[PBEsol] CuNiHf2 (Amm2), (001) in-plane biaxial strain of -1%: V/N = 15.9 Å^3/atom
[LDA] tetragonal Mn2Sb (P4/nmm): N(E) within ~0.4 eV of EF = 0.954 states/eV per atom, maximum local spin moment = 3.066 μ_B; vs measured: ordered moment = 2.13 μB (single crystal, for Mn, single-crystal neutron diffraction extrapolated to 0 K)
[PBEsol] TiZrN2 (P4/mmm), +3% uniaxial strain parallel to [001]: N(E) within ~0.2 eV of EF = 0.441 states/eV per atom, Fermi-surface average of vF = 6.995 10⁵ m/s
[MACE-MPA-0 (machine-learned potential)] Mo2V2Ge3Si5 (Amm2): V/N = 13.8 Å^3/atom
[vdW-DF] C15 MgZn2 (Fd-3m): V/N = 16.9 Å^3/atom; vs measured: MgZn2 (P63/mmc): volume = 16.23 Å³/atom (diffraction)
[r²SCAN] orthorhombic tridymite (silicon dioxide) (C2221), (001) in-plane biaxial strain of -2%: V/N = 14.3 Å^3/atom; vs measured: unstrained SiO2 (C2221): volume = 15.08 Å³/atom (diffraction)
[PBE] AlInCu2O4 (P2/m): harmonic average of the effective mass of holes over crystal directions = 1.217 m_e, arithmetic mean of the Voigt and Reuss shear moduli = 53.09 GPa, Young's modulus (Voigt–Reuss–Hill average) = 141.5 GPa, VRH Poisson's ratio = 0.333, polycrystalline longitudinal elastic wave velocity vl = 6.116 km/s
[MACE-MPA-0+D3(BJ) (machine-learned potential)] Ga7InSe8 (P3m1): V/N = 25.3 Å^3/atom
[PBE] NbSiC2 (P63mc), pressurized to 16 GPa: cell parameter a = 3.149 angstrom, unit-cell edge length c = 10.76 angstrom, mass density = 5.211 g/cm^3, average nearest-neighbor distance = 1.917 angstrom, minimum first-shell distance around Nb = 2.013 angstrom, distance from niobium to the furthest atom in its first coordination sphere = 2.149 angstrom
[GLLB-SC] Ca4PI5 (I4/mmm): me* = 0.46 m_e
[rigid-ion Morse (force field)] SnSiO4 (Imm2): V/N = 23.3 Å^3/atom
[LDA] In2Ga3P2As3 (Imm2), at 4 GPa: me* = 0.05 m_e